formula	symmetry	system	lab value	theory	remark	result
BaMg2Bi2	P-3m1, trigonal	-	-	GW (G0W0 from LDA)	-	calculated minimum direct energy gap 1.216 eV
In2Cu	Fm-3m, cubic	uniaxial strain ε = +1.6% along [001]	-	PBEsol	without LO-TO splitting	highest Γ-point phonon frequency 158 cm-1
Sn2BiTaO6	Pmm2, orthorhombic	-	-	r2SCAN+rVV10	doubtful: it includes the strain energy of another functional's geometry	ΔHf -1.82 eV atom⁻¹
EuSrVO4	I4mm	+1% uniaxial strain along [100]	-	PBEsol	-	c-axis lattice parameter 12.36 Å; mass density 6.615 g/cm3; mean NN distance 2.067 Å; distance from vanadium to the closest atom in its first coordination shell 1.887 Å; first-shell V bond distance (max.) 2.031 Å; average Poisson strain -0.249 %
1T-titanium diselenide	-	at 2 GPa	TiSe2 (hexagonal, P-3m1) at ambient pressure: density = 5.26 g/cm³; TiSe2 (octahedral, P-3m1) at ambient pressure: a = 3.535, c = 6.004 Å	PBE+D3(BJ)	-	lattice parameter a 3.446 Å; c-axis lattice parameter 5.737 Å; mass density 5.793 g/cm3; mean NN distance 2.528 Å
Cs2CdSeSO6	R3m	-	-	PBEsol	doubtful	hole effective mass mh* harmonically averaged over directions 6.469 m₀
Mn2ZrTiO6	R3, rhombohedral	(0001) biaxial strain, ε = -0.75%	-	revPBE	-	net magnetization 0.00 Bohr magnetons per atom
HfZr2TiSi4	Pm	+2% uniaxial strain along [001], other dimensions held	-	PBE	-	electronic density of states near the Fermi level (within about 0.4 eV) 0.364 states/eV per atom; strain energy 5.982 meV/atom; uniaxial stress (tension positive) 5.560 GPa
alpha-alane (aluminum hydride)	-	uniaxial strain ε = -2% along [0001]	unstrained AlH3 (R-3c): a = 4.449, c = 11.804 Å (powder)	PBE	doubtful	lattice parameter a 4.503 Å
Nb3MoSi4	Pm, monoclinic	-	-	MACE-MPA-0 (machine-learned potential)	without LO-TO splitting	highest Γ-point phonon frequency 369 cm-1
gamma-InSe	R3m	-	formation enthalpy = -118 kJ/mol (rhombohedral, 298 K)	SevenNet-l3i5 (machine-learned potential)	doubtful: it includes the strain energy of another functional's geometry	ΔHf -0.51 eV atom⁻¹
NiAs-type platinum monobismuthide	P6_3/mmc, hexagonal	-	volume = 22.13 Å³/atom (diffraction)	PBEsol	-	volume per atom 22.6 Å³/atom
HfSeO	-	sheet, +0.5% biaxial strain in its plane	-	HSE06@PBE	-	calculated band gap 2.02 eV
antiperovskite Cr3GaN	Pm-3m	-	-	PBEsol	-	electronic density of states near the Fermi level (within about 0.2 eV) 1.036 states/eV per atom
SrFe2HfO6	R32, rhombohedral	-	-	r²SCAN	doubtful: the gap is so narrow that the bands may be crossed or inverted	calculated band gap 0.11 eV
PdPt3	P4/mmm	on the lattice of PdNi3	-	PBEsol	-	electronic density of states near the Fermi level (within about 0.2 eV) 1.119 states/eV per atom; average band velocity magnitude at EF 4.928 10⁵ m/s; direction-averaged Drude plasma frequency 10.48 eV; Drude plasma frequency for light polarized in the basal plane 10.55 eV; unscreened plasma frequency along c 10.34 eV; directionally averaged resistivity–mean free path product 3.335 10⁻¹⁶ Ω m²